DFT results

At the DFT (PBEsol) level, tetragonal CdAg<sub>2</sub> (space group #139) (biaxial ε<sub>∥</sub> = -1.5%, (001) plane) shows a unit-cell parameter a of 3.335 angstrom, a c lattice constant of 9.447 angstrom, a mass per unit volume of 10.37 g/cm³, an average nearest-neighbor distance ⟨d<sub>NN</sub>⟩ of 2.825 angstrom, a shortest bond length from Cd to its first coordination sphere of 2.846 angstrom and a first-shell Cd bond distance (max.) of 3.335 angstrom.
At the DFT (PBE) level, orthorhombic VNbTi<sub>2</sub>Si<sub>4</sub> (space group #25) shows a unit-cell parameter a of 3.513 angstrom, a length of lattice vector b of 7.541 angstrom, a c lattice constant of 4.417 angstrom, a mass per unit volume of 4.995 g/cm³ and an average nearest-neighbor distance ⟨d<sub>NN</sub>⟩ of 2.569 angstrom.
At the DFT (PBEsol) level, FeB (space group Pnma) (+0.5% uniaxial strain along [001]) shows a unit-cell parameter a of 5.309 angstrom, a length of lattice vector b of 2.935 angstrom, a c lattice constant of 3.978 angstrom, a mass per unit volume of 7.144 g/cm³, an average nearest-neighbor distance ⟨d<sub>NN</sub>⟩ of 1.954 angstrom and a shortest bond length from Fe to its first coordination sphere of 2.116 angstrom. Experimentally, FeB (Pnma) has a = 5.502, b = 2.948, c = 4.06 Å (300 K, diffraction, on the paper's own axes). Experimentally, unstrained FeB (orthorhombic, Pnma) has a density of 6.73 g/cm³ (theoretical density).
According to DFT (PBE), an atomically thin sheet of InTeI (uniaxial strain ε<sub>xx</sub> = +3%, x ∥ shortest lattice vector) has a unit-cell parameter a of 8.082 angstrom, a length of lattice vector b of 8.487 angstrom, an average nearest-neighbor distance ⟨d<sub>NN</sub>⟩ of 2.788 angstrom, an out-of-plane distance between the outermost atoms of 4.993 angstrom, a shortest bond length from Te to its first coordination sphere of 2.855 angstrom and a first-shell Te bond distance (max.) of 2.893 angstrom.
According to DFT (PBEsol), HfSnO4 (space group Cmmm) (-2.4% uniaxial strain along [001]) has a unit-cell parameter a of 6.838 angstrom, a length of lattice vector b of 6.870 angstrom, a c lattice constant of 3.118 angstrom, a mass per unit volume of 8.190 g/cm³, an average nearest-neighbor distance ⟨d<sub>NN</sub>⟩ of 2.057 angstrom and a shortest bond length from Sn to its first coordination sphere of 2.062 angstrom.
At the DFT (PBEsol) level, rhombohedral AlInO<sub>3</sub> (space group #161) (+0.75% uniaxial deformation along [1-100]) shows a unit-cell parameter a of 5.176 angstrom, a c lattice constant of 13.31 angstrom, a mass per unit volume of 6.153 g/cm³, an average nearest-neighbor distance ⟨d<sub>NN</sub>⟩ of 1.936 angstrom, a shortest bond length from O to its first coordination sphere of 1.889 angstrom and a first-shell O bond distance (max.) of 2.295 angstrom.
According to DFT-LDA, fluorite-type cobalt disilicide has a unit-cell parameter a of 5.286 angstrom, a mass per unit volume of 5.176 g/cm³, an average nearest-neighbor distance ⟨d<sub>NN</sub>⟩ of 2.289 angstrom, a shortest bond length from Co to its first coordination sphere of 2.289 angstrom and a first-shell Co bond distance (max.) of 2.289 angstrom. Experiment gives CoSi2 (Fm-3m) a = 5.365 Å (fluorite, 298 K) and a density of 4.9 g/cm³ (cubic, 298 K).
At the DFT (PBEsol) level, rhombohedral NbTaLi<sub>2</sub>O<sub>6</sub> (space group #148) (biaxial ε<sub>∥</sub> = -0.8%, (0001) plane) shows a unit-cell parameter a of 5.120 angstrom, a c lattice constant of 13.80 angstrom, a mass per unit volume of 6.099 g/cm³, an average nearest-neighbor distance ⟨d<sub>NN</sub>⟩ of 1.969 angstrom, a shortest bond length from Li to its first coordination sphere of 1.966 angstrom and a first-shell Li bond distance (max.) of 1.966 angstrom.
At the PBE+D3(BJ) level, WMo2ReS8 (space group Pmm2) (-0.75% uniaxial strain along [001]) shows a unit-cell parameter a of 3.142 angstrom, a length of lattice vector b of 12.08 angstrom, a c lattice constant of 5.415 angstrom, a mass per unit volume of 6.612 g/cm³, an average nearest-neighbor distance ⟨d<sub>NN</sub>⟩ of 2.392 angstrom and a shortest bond length from S to its first coordination sphere of 2.369 angstrom.
At the DFT (PBEsol) level, monoclinic NaBiTi<sub>2</sub>O<sub>6</sub> (BNT) (space group #12) shows a unit-cell parameter a of 10.80 angstrom, a length of lattice vector b of 5.399 angstrom, a c lattice constant of 5.628 angstrom, a mass per unit volume of 4.621 g/cm³, an average nearest-neighbor distance ⟨d<sub>NN</sub>⟩ of 1.936 angstrom and a β (conventional cell) of 111.9 degrees. In the lab, Na0.5Bi0.5TiO3 (alloy, rhombohedral perovskite, R3c) shows a density of 6.01 g/cm³ (ceramic, X-ray density, powder XRD Rietveld).
According to PBE+D3(BJ), MoSeTe (space group P63mc) has a unit-cell parameter a of 3.386 angstrom, a c lattice constant of 13.17 angstrom, a mass per unit volume of 7.685 g/cm³ and an average nearest-neighbor distance ⟨d<sub>NN</sub>⟩ of 2.596 angstrom.
According to DFT (PBE), PdAuSn8 (space group C222) (+1.5% biaxial strain in the (001) plane) has a unit-cell parameter a of 6.675 angstrom, a length of lattice vector b of 11.87 angstrom, a c lattice constant of 6.523 angstrom, a mass per unit volume of 8.050 g/cm³, an average nearest-neighbor distance ⟨d<sub>NN</sub>⟩ of 2.847 angstrom and a shortest bond length from Au to its first coordination sphere of 2.913 angstrom.
According to DFT (PBE), rock-salt chromium(III) nitride (space group #225) (-2% uniaxial deformation along [111]) (remark: not the ground state) has a unit-cell parameter a of 4.139 angstrom, a mass per unit volume of 6.185 g/cm³, an average nearest-neighbor distance ⟨d<sub>NN</sub>⟩ of 2.070 angstrom, a shortest bond length from N to its first coordination sphere of 2.070 angstrom, a first-shell N bond distance (max.) of 2.070 angstrom and a mean transverse strain ε<sub>trans</sub> of 0.548 %. When unstrained CrN (carlsbergite, Fm-3m) is measured, a = 4.16 Å. When unstrained CrN (cubic, Fm-3m) is measured, the density is 6.14 g/cm³ (theoretical).
According to DFT (PBEsol), NbSe2 (space group Pa-3) (at 3 GPa) has a unit-cell parameter a of 6.268 angstrom, a mass per unit volume of 6.765 g/cm³, an average nearest-neighbor distance ⟨d<sub>NN</sub>⟩ of 2.576 angstrom and a Nb-site bond length averaged over the 6 nearest neighbours of 2.576 angstrom. When NbSe2 (2H, P63/mmc) at ambient pressure is measured, the density is 6.3 g/cm³.
At the DFT (PBEsol) level, hexagonal FeMnAs (space group #189) (biaxial ε<sub>∥</sub> = +2%, (0001) plane) shows a unit-cell parameter a of 6.329 angstrom, a c lattice constant of 3.256 angstrom, a mass per unit volume of 8.189 g/cm³, an average nearest-neighbor distance ⟨d<sub>NN</sub>⟩ of 2.400 angstrom, a shortest bond length from As to its first coordination sphere of 2.321 angstrom and a first-shell As bond distance (max.) of 2.530 angstrom. In experiments on unstrained FeMnAs (P-62m), a = 6.263, c = 3.544 Å (diffraction).
According to DFT (PBE), wurtzite zinc monoxide has a unit-cell parameter a of 3.279 angstrom, a c lattice constant of 5.294 angstrom, a mass per unit volume of 5.481 g/cm³, an average nearest-neighbor distance ⟨d<sub>NN</sub>⟩ of 1.999 angstrom, a shortest bond length from Zn to its first coordination sphere of 1.999 angstrom and a first-shell Zn bond distance (max.) of 2.007 angstrom. Measurements on ZnO (P63mc) find a = 3.249, c = 5.205 Å (hexagonal) and a density of 5606 kg/m³ (hexagonal, 293 K).